[r2SCAN+rVV10 shifted to the HSE06 gap] RbMgAuTe2 (space group Cmme): direct optical absorption onset E_onset at 1 μm⁻¹ = 3.04 eV, computed absorption edge offset above E_g = 0.26 eV, direct optical absorption onset E_onset at 10 μm⁻¹ = 3.53 eV, direct optical absorption coefficient α at λ = 589 nm = 0.00 per μm, ideal PCE at 0.5 μm absorber thickness (direct transitions only) = 3.8 %
[r2SCAN+rVV10] RbYGeS4 (space group P21/m) (remark: elastically unstable): elastic constant C44 = 10.6 GPa, elastic constant C55 = 12.5 GPa, elastic constant C66 = -24.8 GPa, elastic constant C15 = -10.1 GPa, elastic constant C25 = 0.6 GPa, elastic constant C35 = 0.8 GPa
[DFT (r2SCAN)] LaTiSbO6 (space group P312, trigonal): electron DOS mass m_de = 1.3 m_e, effective density of states in the conduction band at 300 K = 3.6e+19 per cm³, spacing of the two lowest CBs = 0.67 eV, hole effective mass = 7.7 m_e, m_dh* = 22 m_e, valence-band effective DOS at 300 K = 2.7e+21 per cm³
[DFT (r2SCAN)] YIrCuSi2 (space group I-4m2, tetragonal): heat of formation = -0.83 eV/atom
[DFT (r2SCAN)] Ta6CN2 (space group P-31m, trigonal): density of electronic states at ε_F = 0.30 per eV per atom
[r2SCAN+rVV10] Ca2GaSbP (space group P21/m): mean Ca Bader volume = 15.1 Å3, mean Ga Bader volume = 23.5 Å3, mean Sb Bader volume = 45.5 Å3, mean P Bader volume = 33.9 Å3
[DFT (r2SCAN)] Sc2AuC (space group P63/mmc): partial DOS of Sc 3d states at E_F per eV and Sc atom = 0.62, partial DOS of Au 5d states at E_F per eV and Au atom = 0.049, partial DOS of C 2p states at E_F per eV and C atom = 0.13
[DFT (r2SCAN)] Fr3NpF6 (space group C2/m): valence-band separation E_v1 − E_v2 within the VBM spin channel = 0.18 eV
[DFT (r2SCAN)] Na2CdPd2O6 (space group C2/m, monoclinic): closest Pd–O contact distance = 2.02 Å, closest Cd–O contact distance = 2.22 Å, closest Na–O contact distance = 2.33 Å
[DFT (r2SCAN)] U3Pd20Si6 (space group Fm-3m, cubic): cell volume per atom = 16.0 Å3/atom [measured: volume = 15.56 Å³/atom (diffraction)]
[DFT (r2SCAN)] Hf6ZnC4 (space group Cmcm, orthorhombic): computed bandgap energy = 0.00 eV
[DFT (r2SCAN)] ScRh6Ir (space group P4/mmm, tetragonal): computed bandgap energy = 0.00 eV
[DFT (r2SCAN)] RbTlV2O6 (space group C2/c, monoclinic): mean Rb Bader volume = 24.9 Å3, mean Tl Bader volume = 30.4 Å3, mean V Bader volume = 7.9 Å3, mean O Bader volume = 18.6 Å3
[DFT (r2SCAN)] Sr2Al2Ge3 (space group C2/m) (remark: metallic, and in good metals electrons carry most of the heat): bulk/shear modulus ratio = 1.58, longitudinal sound velocity = 4.73 km s⁻¹, sound velocity v_T (shear mode) = 2.77 km s⁻¹, Debye sound velocity v_D = 3.08 km s⁻¹, Debye temperature (Θ_D) = 313 K, κ_ph,min = 0.67 W/m·K
[DFT (r2SCAN)] YRhPtZn (space group F-43m, cubic): real part of the dielectric function at 633 nm = -5.2, imaginary part of the dielectric constant at a wavelength of 633 nm = 16
[DFT (r2SCAN)] TaNbGe (space group Pnma, orthorhombic): Drude plasma frequency = 3.19 eV, RMS Fermi velocity = 4.51 ×10⁵ m/s, electrical resistivity times electron MFP = 22.9 ×10⁻¹⁶ Ω m², smallest principal plasma frequency = 2.67 eV, ħω_p (max) = 3.53 eV, resistivity scaling figure of merit ρλ for the best axis = 19.2 ×10⁻¹⁶ Ω m²